Simulation summary

AlB3N4 (P-4m2)
functional: GFN1-xTB (tight binding)
computed band gap: 2.17 eV

CsRbS (P42/mmc)
functional: r2SCAN
average volume per atom: 42.5 Å^3/atom

Hg2Zn4S5Se (R3m), +2% (0001) biaxial strain
functional: PBEsol
E(ε) − E(0): 6.098 meV/atom
direction-averaged in-plane stress σip (positive for tension): 2.219 GPa

Ba2CaB2Te2Se4 (P-1)
functional: PBEsol
formation energy: -0.99 eV per atom

ordered MgSe0.75Te0.25 (Cm), +0.5% [010] uniaxial strain
functional: PBEsol
static k value: 7.6

Ir3Ga2Al (P4/mmm), +1.5% (001) biaxial strain
functional: HSE06
lowest optical phonon frequency at Γ (imaginary shown as negative): 69.33 cm^-1

Lu (P63/mmc), +3% biaxial strain in the (11-20) plane
functional: HSE06
computed band gap: 0.00 eV
lab value: unstrained Lu (P63/mmc): band gap 0 eV (a metal, no gap)

Rb2Na2SeTe (P4mm)
functional: r2SCAN
remark: without LO-TO splitting
ω_max(Γ): 188 cm^-1

BaCu2InS4 (I-42m)
functional: PBEsol
elastic tensor component C33: 64.53 GPa
elastic tensor component C44: 20.50 GPa
Poisson's ratio (Voigt–Reuss–Hill average): 0.342
longitudinal wave velocity of the polycrystalline aggregate: 4.326 km/s
polycrystalline shear wave velocity: 2.121 km/s
Debye temperature (elastic): 255.3 K

Fe3Cu3Sb2As (P-6)
functional: r2SCAN
remark: not the ground state
density of states N(E) averaged over approximately EF ± 0.2 eV: 0.424 states/eV per atom
spin polarization near the Fermi level: -9.39 %
maximum local spin moment: 3.019 Bohr magnetons

MnMo3S8 (R-3m)
functional: HSE06
magnetic moment: 0.15 μB per atom

CdHgSTe (Cm), [010], [001] shear strain component = +2.4%
functional: HSE06
computed band gap: 0.64 eV

Ti2FeIr2PdAl2 (P-4m2)
functional: r2SCAN
remark: without LO-TO splitting
ω_max(Γ): 356 cm^-1

RbCaAs (P4/nmm)
functional: LDA
formation energy: -0.90 eV per atom

MoFe2Al (Fm-3m)
functional: PBEsol
remark: not the ground state
magnetic moment: 0.20 μB per atom

WNbS4 (P-6m2)
functional: HSE06+D3(BJ)
computed band gap: 0.00 eV

Au6As2O6SeS (R3)
functional: r2SCAN
remark: without LO-TO splitting
ω_max(Γ): 1079 cm^-1

NbWRu6Si4 (I4/mmm), -0.5% [001] uniaxial strain
functional: PET-OMAD-S (machine-learned potential)
lowest optical phonon frequency at Γ (imaginary shown as negative): 73.26 cm^-1

AgInSeTe (I212121)
functional: PBEsol
bulk modulus K: 48 GPa

KAgBr2 (P4/nmm)
functional: PBEsol
average ε∞: 3.639
directionally averaged long-wavelength refractive index: 1.908
birefringence Δn (ne − no): -0.091

LiLu2NbO6 (R3)
functional: r2SCAN
G_Hill: 57.09 GPa
isotropic Young's modulus in the Voigt–Reuss–Hill (VRH) scheme: 137.9 GPa
elastic tensor component C11: 219.4 GPa
elastic tensor component C12: 91.30 GPa
elastic tensor component C13: 28.24 GPa

ordered Si0.5Ge2.5P4 (Cc)
functional: HSE06
formation energy: 0.12 eV per atom

CsLiTeCl6 (P312)
functional: revPBE0
computed band gap: 4.63 eV

Pd5In (R32), using the Ag5In cell parameters
functional: r2SCAN
basal-plane ρe-ph at room temperature: 13.30 uOhm cm
phonon resistivity ρph parallel to c at room temperature: 24.69 uOhm cm
dimensionless electron–phonon coupling λel-ph: 0.234
conduction-electron mean free path at room temperature: 9.751 nm